| crystal | symmetry | system | functional | remark | result | measured |
|---|---|---|---|---|---|---|
| NiCo2Pd3Si3 | Pm | - | vdW-DF-C09 | - | V/N 12.6 Å^3/atom | - |
| PbHfO4 | P-4m2 | - | TPSS | - | computed E_g^dir 0.651 eV | - |
| Cd6S3Se2Te | Cm | -1.5% uniaxial strain along [001], other dimensions held | GGA-PBEsol | doubtful: the differences between the cells may be largely numerical noise or rounding | CBM effective mass 0.08 m_0 | - |
| Zn3CdSeTe3 | P3m1 | at 4.5 GPa | PBE+D3(BJ) | - | computed bandgap energy 0.37 eV | - |
| ScMn4Al8 | I4/mmm | +1% uniaxial strain along [100] | MACE-MPA-0 (machine-learned potential) | - | E_strained − E_unstrained 1.028 meV per atom; uniaxial normal stress (compression negative) 2.231 GPa | - |
| SnGe5Se2Te4 | Cm | +2% uniaxial strain along [001], other dimensions held | PET-OMat-S (machine-learned potential) | - | E_strained − E_unstrained 2.345 meV per atom; uniaxial normal stress (compression negative) 1.267 GPa | - |
| beryllium silicon nitride | P-6m2 | - | r²SCAN | - | V/N 9.5 Å^3/atom | BeSiN2 (Pna21): volume 8.36 Å³/atom (diffraction) |
| WMoS3Se | Cm | +0.75% biaxial strain in the (100) plane | r2SCAN+D3(BJ) | - | CBM effective mass 0.57 m_0 | - |
| CeSrH6 | R-3m | - | GGA-PBEsol | - | maximum local spin moment 0.147 μB | - |
| Sr2MgWO6 | I4/m | -2% biaxial strain in the (001) plane | GGA-PBE | - | V/N 12.5 Å^3/atom | - |
| AlB3As4 | P-43m | on the lattice of AlB3P4 | HSE | - | computed bandgap energy 1.35 eV | - |
| hexagonal lanthanum oxysulfide | - | +0.75% biaxial strain in the (0001) plane | PBE0 | - | computed bandgap energy 4.92 eV | - |